Si2CN4 (No. 41), +1.2% biaxial strain in the (001) plane by GFN1-xTB (tight binding) -> volume 14.5 Å³/atom
InGaS2 (No. 23) by PBE -> volume 24.0 Å³/atom
fluorite-type BaBr2 (No. 225) by PET-MAD-S 1.6 (machine-learned potential) -> volume 38.4 Å³/atom; vs experiment: BaBr2 (Pnma): volume 33.90 Å³/atom (diffraction)
FePd (No. 194), -1% biaxial strain in the (0001) plane by PBEsol -> volume 13.1 Å³/atom
wurtzite GaSb (No. 186) by r2SCAN -> volume 28.8 Å³/atom
MgHg3Te4 (Pm) by PBEsol -> volume 34.3 Å³/atom
NiCo2Si6 (No. 164), at 5 GPa by SevenNet-l3i5 (machine-learned potential) -> volume 12.6 Å³/atom
Al3P2As (P3m1), +0.8% biaxial strain in the (0001) plane by SevenNet-0 (machine-learned potential) -> volume 21.9 Å³/atom
zinc-blende CdTe by optB86b-vdW -> volume 35.2 Å³/atom; vs experiment: volume 34.01 Å³/atom (diffraction)
Ta2MoOs (No. 225), +3% biaxial strain in the (001) plane by PBEsol -> volume 16.6 Å³/atom
Ag2CuSn (No. 11), +2% biaxial strain in the (001) plane by PET-MAD-S 1.6 (machine-learned potential) -> volume 17.4 Å³/atom
MgMnTe2 (No. 115), +1.2% uniaxial strain along [001] by MACE-MPA-0+D3(BJ) (machine-learned potential) -> volume 32.3 Å³/atom
YScSi2O7 (No. 5) by MACE-MPA-0 (machine-learned potential) -> volume 12.5 Å³/atom
ZrSiTe (No. 129) by LDA -> volume 20.0 Å³/atom; vs experiment: volume 21.58 Å³/atom (diffraction)
CdSnPAs (No. 160) by PET-OMat-S (machine-learned potential) -> volume 28.1 Å³/atom
LaPd2Sb2 (No. 129), -1% biaxial strain in the (100) plane by MACE-MPA-0 (machine-learned potential) -> volume 23.1 Å³/atom